First-principles data

Q: What does DFT-PBEsol give for ordered ScZr0.5Ti1.5MnP2 in Cm?
A: The density of states N(E) averaged over approximately EF ± 0.4 eV is 0.650 states/eV per atom, the near-EF spin polarization is 11.78 %, the maximum site-projected spin moment is 3.053 μ_B and the mixing enthalpy with respect to Pmm2 Sc2Zr3Ti3P4 and Pmm2 Sc2Ti3Mn3P4 is 8.079 meV atom⁻¹.

Task: estimate the DFT (LDA) result for 4Hb-tantalum disulphide in P63/mmc.
Answer: density of states N(E) averaged over approximately EF ± 0.4 eV 0.530 states/eV per atom

Q: What does PET-MAD-S 1.6 (machine-learned potential) give for ordered Sn0.5Si2Ge1.5C(100) in Imm2 (5.2 Å film)?
A: The surface energy is 1.15 J m-2.

Q: What does DFT-PBEsol give for BiCaSbO6 in P312?
A: The electron band mass is 0.40 mₑ.

Q: What does r²SCAN+SOC give for a neutral native Zn interstitial in ZnRu2La2 in C2/m (30-atom cell)?
A: The density of states N(E) averaged over approximately EF ± 0.4 eV is 0.619 states/eV per atom.

Task: estimate the DFT-r2SCAN result for the (101) surface of MnFe2F8 in I-42m (8.7 Å film) (remark: not the ground state).
Answer: surface energy 0.56 J m-2

Q: What does DFT-PBEsol give for Zr2S3(010) in C2/m (5.4 Å film)?
A: The density of states N(E) averaged over approximately EF ± 0.2 eV is 0.584 states/eV per atom.

Q: What does HSE06+SOC give for P on the S site (5-fold site) in MgLiCsS2 in C2/m (1 in 12)?
A: The calculated widest DOS gap near the Fermi level EF is 1.754 eV, the calculated highest occupied to lowest unoccupied eigenvalue gap is 1.707 eV, the net spin magnetization integrated over the cell is 1 μ_B, the maximum site-projected spin moment is 0.339 μ_B and the largest orbital moment magnitude on any atom is 0.005 μ_B.

Task: estimate the TASK result for ordered LiAlSe0.5Te1.5 in C2.
Answer: electron band mass 0.39 mₑ

Q: What does PET-MAD-S 1.6 (machine-learned potential) give for Sc3As2S in Immm (remark: without LO-TO splitting)?
A: The maximum zone-center phonon frequency (no LO-TO splitting) is 265 cm-1.

Q: What does DFT-HSE06 give for Er on the Sn site in 4H-stannic sulfide (1 in 8) (remark: doubtful)?
A: The calculated widest DOS gap near the Fermi level EF is 1.012 eV and the net spin magnetization integrated over the cell is 4 μ_B.
In the lab, undoped SnS2 (4-layer polytype, P63mc) shows a band gap of 2.22 eV (optical absorption).

Q: What does DFT (LDA) give for Al3B2P4As in Cm (remark: doubtful: it includes the strain energy of another functional's geometry)?
A: The enthalpy of formation is -0.33 eV atom⁻¹.